Benchmark for BaAu2F8 (I-4)

Volume
- calculated, DFT-r2SCAN: 16.35 Å³/atom
- measured: 16.55 Å³/atom (diffraction)